Calculations on InGaAl2N4 (space group I-4, no. 82) with SevenNet-l3i5 (machine-learned potential) yield a mean atomic volume of 12.1 Å³/atom.
Calculations on the (010) facet of Al3InN4 (space group Cm, no. 8) (film 8.0 angstroms in thickness) with DFT-PBEsol yield an electron affinity (EA) of 3.86 eV.
Calculations on As substituting for Se (AsSe) (next to 3 Sn) in a sheet of TiSn2Se6 (1-in-18 replacement) with DFT-PBE yield an electronic DOS in a window of about ±0.4 eV centered on the Fermi energy of 0.312 states/eV per atom.
Calculations on the (100) facet of Pt2SnSi (space group Pmn21, no. 31) (film 7.2 angstroms in thickness) with DFT-PBEsol yield a computed energy band gap of 0.00 eV.
Calculations on neutral Sb on the Al site (SbAl) in InAlAsSb (space group P3m1, no. 156) (36-atom supercell) with DFT (LDA) yield a mean outward relaxation of the nearest neighbours around the defect of 0.230 Å and a maximum atomic displacement in the host lattice of 0.313 Å.
Calculations on rock-salt LaSe (space group Fm-3m) with DFT (LDA) yield an a of 5.982 Å. As measured, LaSe (Fm-3m) has a = 6.048 Å (diffraction).
With DFT-PBE, we obtain for the (11-20) facet of ScTaC2 (space group R-3m, no. 166) (film 9.5 angstroms in thickness) (remark: doubtful: it includes the strain energy of another functional's geometry) a specific surface energy of 3.14 J/m2.
With DFT-PBE, we obtain for HfZrC2 (space group Pmmn, no. 59) an electronic DOS in a window of about ±0.2 eV centered on the Fermi energy of 0.141 states/eV per atom.
Calculations on a 2D sheet of Bi2Sb4Se6Te3 with DFT-PBE yield an ionization potential of 5.27 eV.
Calculations on BeCo2Si (space group Fm-3m, no. 225) with DFT-PBEsol yield an a of 5.325 Å.
Calculations on P substituting for Se (PSe) (5-fold site) in ThMnSe3 (space group Cmcm, no. 63) (16.7% P-doped) with hybrid DFT (HSE06) (remark: not the ground state) yield a net μ_spin per cell of 7 Bohr magnetons and a maximum site-projected spin moment of 4.228 Bohr magnetons.
With DFT (r2SCAN), we obtain for a neutral Al-site vacancy (VAl) (site 1 of 2) in GaAl2N3 (space group P3m1, no. 156) (24-atom supercell) (remark: doubtful) a net μ_spin per cell of 3 Bohr magnetons.
With WC, we obtain for the (10-10) facet of PdTe2 (space group P-3m1, no. 164) (film 17.7 angstroms in thickness) an electronic DOS in a window of about ±0.2 eV centered on the Fermi energy of 0.436 states/eV per atom.
Calculations on the (010) surface of K2PtS2 (space group Immm) (13.7 Å film) with RPBE yield an electron affinity (EA) of 3.25 eV.
Calculations on the (110) facet of LaTaN2F2 (space group Cmc21, no. 36) (film 3.7 angstroms in thickness) with DFT-PBE yield a specific surface energy of 0.14 J/m2.
Calculations on the (11-20) facet of Cu2InScO4 (space group P-3m1, no. 164) (film 4.9 angstroms in thickness) with hybrid DFT (HSE06) yield a computed energy band gap of 1.63 eV.
Calculations on the (001) facet of alpha-Sr2VO4 (space group I4/mmm, no. 139) (film 12.8 angstroms in thickness) with DFT-PBE yield an electron work function of 1.88 eV.
Calculations on a neutral Mo-site vacancy (VMo) in TaMoSe4 (space group P-6m2, no. 187) (24-atom supercell) with PBE+D3(BJ) yield an electronic DOS in a window of about ±0.4 eV centered on the Fermi energy of 0.681 states/eV per atom.
Calculations on rock-salt NaF (space group Fm-3m, no. 225) with HSE06@PBE yield a computed energy band gap of 8.25 eV. Experimentally, it has a band gap of 11.5 eV (approximate value).
Calculations on the (100) facet of CaPd2As2 (space group I4/mmm, no. 139) (film 6.4 angstroms in thickness) with DFT (r2SCAN) yield a specific surface energy of 0.90 J/m2.
With DFT (LDA), we obtain for N substituting for O (NO) (next to 2 Sn) in Ba2ZrSnO6 (space group P4/mmm, no. 123) (8.33% N-doped) a net μ_spin per cell of 1 Bohr magnetons and a maximum site-projected spin moment of 0.598 Bohr magnetons.
Calculations on the (110) facet of Ba2Te3 (space group I41md, no. 109) (film 4.7 angstroms in thickness) with DFT-PBE yield an average nearest-neighbor distance of 3.108 Å, a slab thickness d between the centres of the outermost atoms of 2.760 Å and a shortest interatomic distance of 2.797 Å.
Calculations on F substituting for N (next to 1 Nb and 5 Zr) in Zr3NbN4 (space group Cmmm) (1 in 16) with DFT-PBEsol yield an a of 6.390 Å, a unit-cell edge length b of 9.073 Å, a c-axis length of 3.195 Å, an average distance from the dopant site to its 6 nearest neighbors of 2.428 Å and a change in cell volume per atom of 1.160 %.
With DFT-PBE, we obtain for the (001) surface of rock-salt TaC (space group Fm-3m) (11.2 Å film) an electronic DOS in a window of about ±0.2 eV centered on the Fermi energy of 0.333 states/eV per atom.